Bi₂O₂Se [I4/mmm], [001]–[100] shear strain: +1.5% by DFT (LDA) (remark: doubtful) -> hole effective mass mh* harmonically averaged over directions 0.475 m₀ [experiment: unstrained Bi2O2Se (I4/mmm): hole mass 2.41 m_e (single crystal, longitudinal, ARPES)]
SnIn₂Cu₅ [I4/mmm], constrained to the Ag₅In₂Sn lattice by DFT (r2SCAN) -> mean nearest-neighbor separation 2.967 Å, average Cu-site bond length (10 nearest neighbors) 2.986 Å
NiBaGe₂ [R3̄m] by hybrid DFT (HSE06) -> theoretical bandgap 0.00 eV
Pb₂Al₄CoGd₂ [I4/mmm] by MACE-MPA-0 (machine-learned potential) (remark: without LO-TO splitting) -> top zone-centre optical mode 387 cm^-1
Al₃InNSb₃ [Pmm2] by SOGGA11 -> N(E) within ~0.2 eV of EF 0.169 states/eV per atom
Al₄PtCoRh₂ [R3̄m] by rev-vdW-DF2 -> magnetic moment 0.13 Bohr magnetons per atom
PtRuSr₈O₁₂ [R3̄] by DFT (r2SCAN) -> V/N 14.9 A^3/atom
Hf2ZrTi3Sn3 [Amm2] by DFT (PBEsol) -> incompressibility 124 GPa
AlCoFe₂C [P4/mmm], under 6 GPa by DFT (r2SCAN) (remark: doubtful) -> local orbital moment on the most magnetic species 0.030 μB
Ca2ScFe3O8 [Cm], on the lattice of Ca2ScIn3O8 by hybrid DFT (HSE06) -> mean nearest-neighbor separation 2.109 Å, average Fe-site bond length (6 nearest neighbors) 2.138 Å
CaAgCl6 [R-3m] by DFT (r2SCAN) -> V/N 27.8 A^3/atom
Na2BeGeAs2 [P3m1] by PET-OMAD-S (machine-learned potential) -> lowest zone-center optical phonon frequency (negative if imaginary) 37.13 cm^-1